Calculated properties

Crystal; Space group; Case; Method; Remark; Result; lab value
MgGa2SiN4; I-42m; -3% biaxial strain in the (001) plane; r2SCAN; without LO-TO splitting; highest zone-center phonon 827 cm-1; -
CuPtF6; R-3; +2% uniaxial strain along [0001]; MS1; -; "density of states within about 0.2 eV of the Fermi level 0.614 states/eV per atom; spin polarisation near the Fermi level -100 %; largest spin moment on one atom 0.808 μB"; -
Zn5NiO6; C2/m; -; rigid-ion Morse (force field); -; volume 9.1 Å³/atom; -
CrFePd8Au2; Fmmm; -; PET-OMat-S (machine-learned potential); not the ground state; volume 15.3 Å³/atom; -
α-As2Te3; C2/m; -4.5% uniaxial strain along [001]; SevenNet-l3i5+D3(BJ) (machine-learned potential); -; "energy relative to the unstrained cell 2.686 meV/atom; uniaxial stress, positive in tension -0.721 GPa"; -
BaSr2Al3Sn3H3; R3; -; PBEsol; -; "elastic constant C13 20.67 GPa; elastic constant C33 49.79 GPa; elastic constant C44 34.30 GPa; Poisson's ratio (Hill average) 0.194; longitudinal speed of sound in a polycrystal 4.330 km/s; transverse speed of sound in a polycrystal 2.669 km/s"; -
Sc4Au3In; R-3m; +2% biaxial strain in the (10-10) plane; r2SCAN; -; volume 20.5 Å³/atom; -
SrLaNaSSe2; Cmcm; -; PET-OMAD-S (machine-learned potential); -; formation energy -1.68 eV/atom; -
Heusler NbRu2Ga; Fm-3m; -; WC; -; density of states within about 0.2 eV of the Fermi level 0.072 states/eV per atom; -
Nb4ZnAlC2; P-6m2; -; LDA; -; volume 14.2 Å³/atom; -
VMoSi; Ima2; on the lattice of TiMoSi; LDA (VWN); -; density of states within about 0.2 eV of the Fermi level 1.066 states/eV per atom; -
RbPtO6Br; P312; on the lattice of RbPtO6I; r2SCAN; without LO-TO splitting; highest zone-center phonon 669 cm-1; -
MoCo2; Immm; +1% biaxial strain in the (001) plane; r2SCAN; -; computed band gap 0.00 eV; -
tetragonal BaPbO3; I4/mcm; -; HSE06; -; formation energy -1.69 eV/atom; -
TiRhAs; F-43m; -1% uniaxial strain along [111]; r2SCAN; -; computed band gap 0.98 eV; -
ScCu2GaO4; P-3m1; +2.25% biaxial strain in the (0001) plane; PBEsol; -; volume 12.2 Å³/atom; -
Ta2Nb2VN5; P3m1; -; PET-OMAD-S (machine-learned potential); -; lowest optical phonon at the zone centre (negative if imaginary) 83.48 cm⁻¹; -
Cu2SiO4; I-42d; -; r2SCAN; -; magnetic moment 0.29 μB/atom; -
AuGaTe2; I-42d; +3.6% uniaxial strain along [110]; PBEsol; without LO-TO splitting; highest zone-center phonon 195 cm-1; -
PtS2Cl6; P-1; at 2 GPa; rVV10; -; lowest optical phonon at the zone centre (negative if imaginary) 65.78 cm⁻¹; -
ordered InAs0.25P0.75; Pm-3m; -; GFN1-xTB (tight binding); -; "shear modulus (Hill average) 44.20 GPa; Young's modulus (Hill average) 115.0 GPa; highest zone-centre vibration of the computed cell 277.2 cm⁻¹; energy of mixing from InP and InAs in the Fm-3m structure -41.13 meV/atom; Poisson's ratio (Hill average) 0.302; longitudinal speed of sound in a polycrystal 4.868 km/s"; -
RbCaCO3F; P-6m2; -; LDA; doubtful; hole mass (harmonic mean over directions) 1.395 m_e; -
Mg2PtSi2; P4/mbm; -; PET-OMAD-S (machine-learned potential); without LO-TO splitting; highest zone-center phonon 445 cm-1; -
selenious anhydride; Pmc2_1; +2% uniaxial strain along [010]; rVV10; doubtful: it relaxed to a cell whose proportions differ from the given one's by over 8%; lowest optical phonon at the zone centre (negative if imaginary) 28.93 cm⁻¹; -
NaSrP; F-43m; -; PBEsol; -; "lowest optical phonon at the zone centre (negative if imaginary) 170.8 cm⁻¹; mean electronic relative permittivity 6.105; long-wavelength refractive index (mean over directions) 2.471; birefringence (extraordinary less ordinary index) 0.000"; -
Pb2TeBr2; R-3m; -; rVV10; -; formation energy -0.85 eV/atom; -
NaTaOCl4; C2; -; HSE06+D3(BJ); without LO-TO splitting; highest zone-center phonon 557 cm-1; -
Cs2KLa3Te6; C2/m; -; HSE06; -; computed band gap 2.28 eV; -
Mo2TiSi3; Amm2; +1.5% uniaxial strain along [010], other dimensions held; r2SCAN; -; lowest optical phonon at the zone centre (negative if imaginary) 112.9 cm⁻¹; -
Mn3Sn; Pm-3m; -; r2SCAN; not the ground state; volume 16.6 Å³/atom; Mn3Sn (P63/mmc): volume 15.77 Å³/atom (diffraction)
LaNi2P2; I4/mmm; +2% biaxial strain in the (001) plane; PET-MAD-S 1.6 (machine-learned potential); doubtful: it relaxed to a cell whose proportions differ from the given one's by over 8%; "energy relative to the unstrained cell 6.420 meV/atom; mean in-plane stress, positive in tension 3.068 GPa"; -
Nb2Pt3; I4/mmm; on the lattice of Hf2Pt3; AM05; -; density of states within about 0.2 eV of the Fermi level 1.071 states/eV per atom; -